First-principles data

| compound | space group | system | theory | average volume per atom [Å3/atom] | experiment |
|---|---|---|---|---|---|
| cubic perovskite BaSnO3 | - | - | PET-OMAD-S (machine-learned potential) | 14.0 | volume 13.87 Å³/atom (diffraction) |
| orthorhombic C1 Li1 | Immm | +2.4% biaxial strain parallel to (001) | CHGNet 0.3.0+D3(BJ) (machine-learned potential) | 12.0 | unstrained C1 Li1 (Immm): volume 11.99 Å³/atom (diffraction) |
| 3R-CuAlO2 | - | +0.8% biaxial strain parallel to (0001) | PET-OMat-S (machine-learned potential) | 10.3 | unstrained CuAlO2 (R-3m): volume 10.04 Å³/atom (diffraction) |
| IrPdSi2 | Pmm2 | - | DFT-PBE | 14.1 | - |
| monoclinic N5 Nb1 Ti4 | C2/m | - | DFT-PBE | 9.8 | - |
| rhombohedral Ga1 Sb1 Se2 Te1 | R3m | - | MACE-MPA-0+D3(BJ) (machine-learned potential) | 25.2 | - |
| orthorhombic Ga1 Hg1 In1 Se4 | Aem2 | at 1 GPa | DFT-PBEsol | 25.8 | - |
| La3Ag3Si2Ge | P-6 | -1% biaxial strain in the (0001) plane | DFT-r2SCAN | 22.8 | - |
| monoclinic Ge4 Ni1 Pd3 | Pm | - | DFT-PBE | 16.1 | - |
| monoclinic Cd1 Mg6 O8 Zn1 | P2/m | +1% biaxial strain parallel to (010) | PET-MAD-S 1.6 (machine-learned potential) | 10.0 | - |
| orthorhombic O6 Si2 Sn1 | C222 | - | rigid-ion Morse (force field) | 16.8 | - |
| CoFe3 | P4/mmm | +1.5% biaxial strain in the (001) plane | DFT-PBEsol | 11.1 | - |